formula, symmetry, case, lab value, method, remark, result
SnBi11Se9O12, Amm2, -, -, LDA, doubtful, maximum local spin moment 0.001 μ_B
tetragonal CrHfN4Zr2, I-4m2, "V_{Hf} (q = 0) center, supercell of 32 atoms", -, HSE03, -, maximum local spin moment 3.076 μ_B
monoclinic La2LiO6Ru, C2/m, -, "La2LiO6Ru (P21/c): ordered moment 2.2 μB (for Ru, give or take 0.2, by neutron diffraction)", TM, not the ground state, maximum local spin moment 1.936 μ_B
(11-20)-oriented trigonal BaF6V2 surface, P-31m, slab thickness = 5.5 Å, -, HISS, not the ground state, maximum local spin moment 2.354 μ_B
orthorhombic Mg3NiO4, Cmmm, -, -, OFR2, -, maximum local spin moment 1.575 μ_B
(110)-oriented orthorhombic Co2NiRb2S4 surface, Fmmm, slab thickness = 9.8 Å, -, GGA-PBEsol, -, maximum local spin moment 1.450 μ_B
orthorhombic NiO5Ti2, Cmcm, -, -, r²SCAN, -, maximum local spin moment 1.653 μ_B
tetragonal AsCsMn, P4/nmm, -, -, GGA-PBEsol, -, maximum local spin moment 3.294 μ_B
trigonal F6Rb2Rh, P-3m1, -, -, HLE16, -, maximum local spin moment 0.751 μ_B
(110)-oriented orthorhombic O4TiV surface, Pmma, slab thickness = 5.3 Å, -, r²SCAN, -, maximum local spin moment 1.434 μ_B
(11-20)-oriented trigonal Cl6CsMnV surface, P312, slab thickness = 12.6 Å, -, r2SCAN+rVV10, -, maximum local spin moment 4.550 μ_B
triclinic As2CuMg2O8, P-1, -, -, PBEsol+SOC, -, maximum local spin moment 0.607 μ_B; magnitude of the largest atomic orbital magnetic moment 0.097 μ_B